[r²SCAN+rVV10] Mg-substituted polar orthorhombic ZrO₂ with Mg on 3.12% of cation sites and 1.56% of the O sites vacant to compensate it, (001) growth plane, +3% biaxial strain, disorder represented by a single quasi-random Zr₃₁MgO₆₃ supercell (remark: not checked against measurements): unit-cell parameter a = 5.419 angstrom, lattice parameter b = 5.210 angstrom, lattice constant c = 5.014 angstrom
[r²SCAN+rVV10] Mg/Zr co-doped rocksalt GaN with 12.5% Mg and 12.5% Zr on the cation sites, σ = 0, single SQS configuration, Ga₃₆Mg₆Zr₆N₄₈ (remark: not checked against measurements): unit-cell parameter a = 4.288 angstrom
[DFT-PBEsol] perovskite-phase SrTiO₃, (110) film clamped to the lattice of LaNiO3, space group Imm2, pseudocubic axes a ≤ b (remark: not checked against measurements): cell parameter a = 3.879 angstrom, b = 3.879 angstrom, lattice parameter c = 3.796 angstrom, formula-unit volume = 57.06 Å^3, mean bridging-anion bond angle between neighbouring octahedra = 168.1 degrees, maximum absolute deviation of the lattice angles α, β, γ from 90° = 2.4 degrees
[DFT-PBEsol] Dy-substituted polar orthorhombic HfO₂ with Dy on 6.25% of cation sites and 1.56% of the O sites vacant to compensate it, σ = 0, single SQS configuration, Hf₃₀Dy₂O₆₃ (remark: not checked against measurements): unit-cell parameter a = 5.243 angstrom, lattice parameter b = 5.034 angstrom, lattice constant c = 5.071 angstrom
[r²SCAN+rVV10] Ca-alloyed SrTiO₃ perovskite with 4 Ca on the Sr sublattice per 8 formula units, epitaxial (001) film, in-plane biaxial strain of +3%, single quasirandom supercell in space group Pm, a ≤ b in pseudocubic notation (remark: not checked against measurements; for one orientation of the dopants): cell parameter a = 3.984 angstrom, b = 3.984 angstrom, lattice parameter c = 3.770 angstrom, formula-unit volume = 59.82 Å^3
[DFT-PBEsol] wurtzite-structure GaN with 33.3% of its cation sites occupied by Gd, (0001) growth plane, +2% biaxial strain, disorder represented by a single quasi-random Ga₃₂Gd₁₆N₄₈ supercell (remark: not checked against measurements): unit-cell parameter a = 3.473 angstrom, lattice constant c = 5.235 angstrom
[DFT-r2SCAN] Ga₂Mg₅ (#72), axis convention c < a < b: a-axis lattice constant = 6.943 angstrom, b = 13.566 angstrom, lattice parameter c = 5.993 angstrom [observed: a = 7.017, b = 13.708, c = 6.02 Å (diffraction, on the paper's own axes)]
[DFT (LDA)] wurtzite-structure AlN with 8.33% of its cation sites occupied by Sc, (0001) growth plane, 0% biaxial strain, disorder represented by a single quasi-random Al₄₄Sc₄N₄₈ supercell (remark: not checked against measurements): unit-cell parameter a = 3.125 angstrom, lattice constant c = 4.951 angstrom